| compound | symmetry | system | method | remark | result | lab value |
|---|---|---|---|---|---|---|
| trigonal Fe$_3$CoPdIr | P3m1 | - | MS-PBEl | - | magnetization M 1.83 μ_B/atom | - |
| hexagonal Pd$_2$AgCu$_2$In | P$\bar{6}$m2 | - | MS1 | - | DOS near E$_F$ (about ±0.2 eV) 0.356 states/eV per atom | - |
| high-temperature La$_2$WO$_6$ | - | - | HISS | - | electron band mass 1.41 m0 | - |
| MgZrS2 | P63/mmc | - | WC | - | calculated minimum vertical band gap 1.052 eV | - |
| Li2MnSnS4 | Pc | - | PBEsol+U | - | electron band mass 0.83 m0 | - |
| tetragonal LiSr$_2$RuO$_6$ | I4/m | - | SevenNet-0 (machine-learned potential) | - | VRH shear modulus G 31.92 GPa; modulus of elasticity (Hill average) 86.21 GPa; C$_{11}$ 150.2 GPa; C$_{12}$ 60.56 GPa; C$_{13}$ 79.44 GPa; C$_{33}$ 124.4 GPa | - |
| Cd4ZnS5 | R3m | +2.4% biaxial strain in the (0001) plane, other dimensions held | DFT (r2SCAN) | - | calculated minimum vertical band gap 1.529 eV | - |
| tetragonal Fe$_5$RhCu$_2$ | I4/mmm | - | DFT (r2SCAN) | - | magnetization M 1.87 μ_B/atom | - |
| orthorhombic Ca$_2$CoCuO$_4$ | Immm | Immm order with 50% unlike pairs | DFT (PBEsol) | - | DOS near E$_F$ (about ±0.4 eV) 0.606 states/eV per atom; spin polarisation in the vicinity of the Fermi level -48.20 %; maximum local spin moment 2.308 Bohr magnetons; energy relative to the Cmmm ordering -31.54 meV per atom | - |
| tetragonal V$_2$Si | I4/mcm | - | PET-OMat-S (machine-learned potential) | - | volume 13.4 Å3/atom | - |
| CdMg7S6Se2 | P3m1 | - | hybrid DFT (HSE06) | - | unit-cell parameter a 4.072 Å; unit cell dimension c 26.59 Å; ρ 2.752 g/cc; mean nearest-neighbour distance 2.469 Å; d$_{min}$(Cd–first shell) 2.527 Å; distance from Cd to its farthest first-shell neighbor 2.551 Å | - |
| Nb | Im-3m | +1.6% biaxial strain in the (110) plane | GFN1-xTB (tight binding) | - | volume 19.4 Å3/atom | unstrained Nb (Im-3m): volume 17.98 Å³/atom (diffraction) |
| rhombohedral HfCr$_3$C$_2$N$_2$ | R$\bar{3}$m | - | DFT-LDA | not the ground state; doubtful: it includes the strain energy of another functional's geometry | ΔE$_f$ -0.46 eV/atom | - |
| rhombohedral Ge$_5$SSe$_3$Te | R3m | at 8 GPa | SevenNet-l3i5 (machine-learned potential) | - | volume 20.5 Å3/atom | - |
| triclinic C$_{20}$H$_{20}$F$_6$O$_4$PS$_{12}$ | P$\bar{1}$ | - | r2SCAN+D4 | - | volume 11.8 Å3/atom | volume 12.20 Å³/atom (293 K, diffraction) |
| monoclinic CuF$_3$ | C2/m | - | HSE06+D3(BJ) | - | optical constant k at λ = 589 nm 0.000 | - |